Computed values

r²SCAN gives trigonal rubidium sodium copper telluride (RbNaCu$_2$Te$_2$) (P$\bar{3}$m1, No. 164) a magnetic moment of 0.0 μB per atom.

HSE predicts that tetragonal CaB$_2$C$_2$ (P4/mbm, No. 127) has a computed E$_g$ of 0.0 eV.

r2SCAN+D4 gives SiTeS (P-1) a ΔE$_f$ of -0.4 eV/atom.

r2SCAN+D4 predicts that tetragonal Bi$_2$OTeS (P4/nmm, No. 129) has a K$_0$ of 62 GPa.

G0W0@r2SCAN (with r2SCAN's spin-orbit coupling added) predicts that tetragonal calcium bismuth oxide (CaBi$_2$O$_4$) (P4$_2$/mbc, No. 135) has a computed min. direct gap (G0W0, incl. SOC) of 4.23 eV and a computed direct QP gap minus fundamental QP gap (G_0W_0, SOC included) of 0.00 eV.

r2SCAN+rVV10 gives rhombohedral TlYTeSe (R3m, No. 160) a mass per unit volume of 6.62 g cm⁻³, a ΔE vs. competing phases of 11 meV per atom and a crystal binding energy relative to isolated atoms of 4.38 eV/atom.

r²SCAN predicts that WReO6 (C2) has a mass per unit volume of 5.80 g cm⁻³, a ΔE vs. competing phases of 110 meV per atom and a crystal binding energy relative to isolated atoms of 6.00 eV/atom.

r²SCAN predicts that rhombohedral intermetallic BaLaPt$_{50}$ (R$\bar{3}$, No. 148) has a mass per unit volume of 20.15 g cm⁻³, a ΔE vs. competing phases of 141 meV per atom, a crystal binding energy relative to isolated atoms of 5.60 eV/atom and a density of states at the Fermi level of 1.60 per eV per atom.

GGA-PBEsol gives cubic intermetallic YPt$_4$Zn(110) (F$\bar{4}$3m, No. 216) a surface energy per unit area of 1.6 J/m^2.

r²SCAN gives rhombohedral intermetallic NiCu$_7$Al$_6$ (R$\bar{3}$m, No. 166) a volume of 12 Å3/atom.

r²SCAN predicts that BaSrSc6Ta2Os6Sb2 (P4mm) has a magnetic moment of 0.0 μB per atom.

r²SCAN gives rhombohedral copper scandium hafnium nitride (CuSc$_6$Hf$_2$N$_9$) (R$\bar{3}$m, No. 166) a magnetic moment of 0.0 μB per atom.

r²SCAN predicts that tetragonal titanium chromium copper carbide (Ti$_{12}$Cr$_3$CuC$_{14}$) (I4/m, No. 87) (no spin) has a mass per unit volume of 5.31 g cm⁻³, a crystal binding energy relative to isolated atoms of 6.55 eV/atom and a density of states at the Fermi level of 0.39 per eV per atom.

r²SCAN gives hexagonal calcium hafnium nitride (CaHfN$_2$) (P6$_3$/mmc, No. 194) a shear modulus of elasticity of 127 GPa and a tensile modulus of 308 GPa.

r²SCAN gives Co2Ni3Be4Si2 (Immm) a magnetic moment of 0.0 μB per atom.

r²SCAN predicts that orthorhombic thallium nickel sulfide (TlNi$_3$S$_4$) (Fmm2, No. 42) has a ΔE$_f$ of -0.4 eV/atom.

r2SCAN+rVV10 predicts that Sc2GeSe4 (R-3m) has a mass per unit volume of 4.78 g cm⁻³, a ΔE vs. competing phases of 96 meV per atom and a crystal binding energy relative to isolated atoms of 4.70 eV/atom.

r2SCAN+rVV10 gives CaMgBiI (R-3m) a magnetic moment of 0.0 μB per atom.

r²SCAN predicts that tetragonal ordered GaSb$_{0.5}$P$_{0.5}$(102) (I$\bar{4}$2d, No. 122) has a surface energy per unit area of 0.7 J/m^2.

r2SCAN+rVV10 gives tetragonal rubidium cadmium tin telluride (Rb$_2$CdSnTe$_4$) (I$\bar{4}$2m, No. 121) a magnetic moment of 0.0 μB per atom.

r²SCAN predicts that Ta2MoN3 (P-62m) has a shear modulus of elasticity of 207 GPa and a tensile modulus of 520 GPa.

r²SCAN gives Pr3ErO6 (R-3) a volume of 17 Å3/atom.

r2SCAN+rVV10 predicts that rhombohedral copper tin iodide (Cu$_{19}$Sn$_{20}$I) (R$\bar{3}$m, No. 166) has a mass per unit volume of 8.05 g cm⁻³, a ΔE vs. competing phases of 27 meV per atom, a crystal binding energy relative to isolated atoms of 3.74 eV/atom and a density of states at the Fermi level of 0.32 per eV per atom.

r²SCAN gives orthorhombic zirconium silicide (ZrSi$_2$) (Cmcm, No. 63) a volume of 17 Å3/atom. In the lab, it shows a volume of 16.71 Å³/atom (diffraction).